DFT results

| Crystal | Space group | System | Functional | Remark | Result | observed |
|---|---|---|---|---|---|---|
| polar Pca2₁ phase of HfO2 with 18.8 cat.% Nd and compensating vacancies on 4.69% of O sites | - | cell and ions relaxed to zero stress, single Hf26Nd6O61 SQS cell | HSE06 | not checked against measurements; the polar phase is strongly distorted | unit-cell parameter a 5.283 Å; lattice parameter b 5.133 Å; unit-cell edge c 5.179 Å | - |
| GaN (wurtzite), Dy content 25% of cation sites | - | cell and ions relaxed to zero stress, single Ga36Dy12N48 SQS cell | PBEsol | not checked against measurements | unit-cell parameter a 3.341 Å; unit-cell edge c 5.281 Å | - |
| TiO2 in the rutile structure | - | (101) film coherently strained to RhO2, space group P21/c, ideal rutile axes | r2SCAN+rVV10 | not checked against measurements | cell parameter a 4.603 Å; b 4.472 Å; cell parameter along the c axis 2.961 Å; V_cell/Z 30.48 Å^3; maximum angular distortion of the unit cell from 90° 0.9 deg | - |
| Y5Ge4 | Cmce | axes b < c < a | r²SCAN | - | a-axis lattice constant 14.752 Å; b 7.705 Å; unit-cell edge length c 7.716 Å | - |
| Ce-alloyed polar Pca2₁ ZrO2 with Ce on 6.25% of cation sites | - | (001) layer biaxially strained by -2%, one Zr30Ce2O64 quasirandom cell, no configurational averaging | PBEsol | not checked against measurements | unit-cell parameter a 5.168 Å; lattice parameter b 4.976 Å; unit-cell edge c 5.172 Å | - |
| NaCl-type LuBi | - | - | PBEsol | without dispersion, so weakly bound layers or chains may lie too far apart | a-axis lattice constant 6.133 Å | a = 6.16 Å |
| Zr-Au compound ZrAu3 | Pmmn | cell chosen so that a < b | RPBE | - | a-axis lattice constant 4.9065 Å; b 6.227 Å; unit-cell edge length c 4.9928 Å | a = 4.802 Å (polycrystal, X-ray Rietveld refinement, on the paper's own axes) |
| zinc blende AlN co-doped with 4.17% Mg and 4.17% Zr on the cation sites | - | cell and ions relaxed to zero stress, single Al44Mg2Zr2N48 SQS cell | LDA | not checked against measurements | unit-cell parameter a 4.380 Å | - |
| layered hexagonal (held flat) GaN with Dy on 8.33% of the cation sites | - | stress-free, one quasi-random Ga44Dy4N48 cell | PBEsol | not checked against measurements | unit-cell parameter a 3.371 Å; unit-cell edge c 4.716 Å | - |
| layered hexagonal (held flat) Ga0.75Sc0.25N with B on 12.5% of the cation sites | - | stress-free, one quasi-random Ga30Sc12B6N48 cell | LDA | not checked against measurements | unit-cell parameter a 3.257 Å; unit-cell edge c 4.732 Å | - |
| Y,Ti-codoped polar orthorhombic (Pca2_1) Hf0.5Zr0.5O2 with Y on 12.5% and Ti on 6.25% of the cation sites and compensating vacancies on 3.12% of the O sites | - | cell and ions relaxed to zero stress, single Hf13Zr13Y4Ti2O62 SQS cell | r²SCAN | not checked against measurements | unit-cell parameter a 5.228 Å; lattice parameter b 5.100 Å; unit-cell edge c 5.110 Å | - |
| SrCuP | P63/mmc | - | r²SCAN | - | a-axis lattice constant 4.103 Å; unit-cell edge length c 8.513 Å | a = 4.146, c = 8.376 Å (X-ray diffraction) |
| Al0.83Sc0.17N (wurtzite), La content 4.17% of cation sites | - | cell and ions relaxed to zero stress, single Al38Sc8La2N48 SQS cell | LDA | not checked against measurements | unit-cell parameter a 3.194 Å; unit-cell edge c 5.020 Å | - |
| Ir-Sn compound IrSn2 | Fm-3m | - | r²SCAN | - | a-axis lattice constant 6.367 Å | a = 6.338 Å (fluorite type) |
| wurtzite-structure AlN containing 16.7 at.% gallium and 16.7 at.% lanthanum relative to total cations | - | cell and ions relaxed to zero stress, single Al32Ga8La8N48 SQS cell | r2SCAN+rVV10 | not checked against measurements | unit-cell parameter a 3.256 Å; unit-cell edge c 5.215 Å | - |
| AlN (wurtzite), Lu content 8.33% of cation sites | - | (0001) layer biaxially strained by +2%, one Al44Lu4N48 quasirandom cell, no configurational averaging | PBEsol | not checked against measurements | unit-cell parameter a 3.228 Å; unit-cell edge c 4.935 Å | - |